Simulation summary

Ti2NbCN2 (space group P3m1); MACE-MPA-0 (machine-learned potential); volume per atom 10.2 Å3/atom
ordered SnS0.5Se0.5, two-dimensional (2D) nanosheet; PBEsol (remark: doubtful: the k-points may have missed a band edge, or a crossing of bands); calculated lowest direct bandgap 1.039 eV
tetragonal CsAg2In2As3 (cesium silver indium arsenide) (space group #115), +0.75% biaxial strain in the (001) plane; PBEsol; min. optical phonon freq. at Γ (imag. as negative) -131.2 1/cm
tetragonal BiFeO3 (bismuth iron oxide) (space group #99); LDA+U; CBM effective mass 0.32 m0
hexagonal Zr2Mo2C3Si (space group #186), -1% uniaxial strain along [0001]; PET-MAD-S 1.6 (machine-learned potential); volume per atom 12.9 Å3/atom
hcp Cd (space group #194); PBE+D3(BJ) (remark: doubtful); mean carrier speed at the Fermi energy 14.10 10⁵ m/s
wurtzite BN; PBEsol; unit-cell parameter a 2.542 Å; lattice parameter c 4.204 Å; density ρ 3.502 g cm⁻³; average nearest-neighbor distance ⟨d_NN⟩ 1.560 Å; shortest N nearest-neighbour distance 1.560 Å; maximum distance from N to its first-shell neighbors 1.574 Å; vs expt.: a = 2.55, c = 4.213 Å (w-BN, 298 K, X-ray structural analysis), density = 3.49 g/cm³ (w-BN, wurtzite-like)
orthorhombic La-Au compound LaAu (space group #63), -0.5% biaxial strain in the (001) plane; r2SCAN; volume per atom 27.6 Å3/atom
cubic RuSi2 (ruthenium silicide) (space group #225); PET-OMat-S (machine-learned potential) (remark: doubtful: the cell is unstable against strain in DFT); bulk modulus B 168 GPa
h-ScN; r2SCAN; bulk modulus B 172 GPa; vs expt.: ScN (Fm-3m): bulk modulus = 221 GPa (powder, synchrotron XRD in a diamond anvil cell to 53.9 GPa)
tetragonal Ti-Nb-Ru compound TiNbRu2 (space group #123), -1% biaxial strain in the (001) plane; PBEsol; volume per atom 14.7 Å3/atom
trigonal Co-Pt-Cu compound Co5Pt2Cu (space group #156), +1% biaxial strain in the (0001) plane; PBEsol; unit-cell parameter a 2.622 Å; lattice parameter c 16.32 Å; density ρ 12.79 g cm⁻³; average nearest-neighbor distance ⟨d_NN⟩ 2.497 Å; shortest Co nearest-neighbour distance 2.396 Å; maximum distance from Co to its first-shell neighbors 2.633 Å
rhombohedral Al2O3 (aluminum oxide) (space group #160), +2.4% uniaxial strain along [0001]; PBE+D4; CBM effective mass 0.36 m0
AlB3N4 (space group Imm2); PBE+D3(BJ); volume per atom 9.9 Å3/atom
Ge4N4SO (space group Cm); PBE; harmonic mean of the directional hole effective masses 2.124 m0
β-Ge3N4 (space group P63/m); PBEsol; calculated band gap E_g 1.87 eV
CrBr3 (chromium bromide), two-dimensional (2D) nanosheet; HSEsol; maximum atom-resolved spin moment 3.071 μ_B
tetragonal Cs2NaBiI6 (cesium sodium bismuth iodide) (space group #139); HSE06; calculated band gap E_g 3.07 eV
monoclinic ScGa3O6 (scandium gallium oxide) (space group #8); PBE; density ρ 5.011 g cm⁻³; average nearest-neighbor distance ⟨d_NN⟩ 1.900 Å; unit-cell parameter a 12.73 Å; lattice constant b 3.145 Å; lattice parameter c 5.953 Å; interaxial angle β in the conventional cell 103.2 deg
BaNiInF7 (space group C2/c); r2SCAN; net magnetization 0.20 μB/atom
rhombohedral Pt-Au-In compound PtAuIn4 (space group #166), +0.75% biaxial strain in the (0001) plane; PBEsol; volume per atom 22.5 Å3/atom
monoclinic Hf3SnO8 (hafnium tin oxide) (space group #12), on the lattice of Ge3SnO8; r2SCAN (remark: doubtful: a control may not isolate what it is meant to, or may not be quite as described); calculated band gap E_g 4.51 eV
YVB4 (space group Pbam); PBE; net magnetization 0.00 μB/atom
hexagonal Th-Co-Pb compound ThCoPb (space group #189); r2SCAN; formation energy -0.24 eV/atom
orthorhombic ordered Hf0.25Zr0.75O2 (space group #38), +1.5% biaxial strain in the (001) plane; PBE (remark: doubtful); harmonic mean of the directional hole effective masses 1.469 m0
trigonal ordered In0.5Al0.5Sb (space group #156); RPBE; volume per atom 34.4 Å3/atom
wurtzite MgTe (space group #186), +3% biaxial strain in the (10-10) plane, other dimensions held; HSE06@PBE; calculated lowest direct bandgap 2.777 eV; vs expt.: unstrained MgTe (β, wurtzite, P63mc): band gap = 3.49 eV (direct)
Ge2Si3 (space group C2/m), +2% biaxial strain in the (001) plane; PBEsol; calculated band gap E_g 0.16 eV
monoclinic Ga3SeS2 (space group #12); PBE+D3(BJ); shortest S nearest-neighbour distance 2.346 Å; maximum distance from S to its first-shell neighbors 2.358 Å
rhombohedral ordered InGa0.5Al0.5S3 (space group #146); MACE-MPA-0 (machine-learned potential) (remark: without LO-TO splitting); highest-frequency Γ mode without LO–TO splitting 328 1/cm
rhombohedral ordered In0.4Al0.6P0.4As0.6 (space group #160); PBEsol; formation energy -0.34 eV/atom
rhombohedral K3CO3F (space group #167), +1% biaxial strain in the (10-10) plane; PBE; volume per atom 17.2 Å3/atom; vs expt.: unstrained K3CO3F (R-3c): volume = 16.27 Å³/atom (diffraction)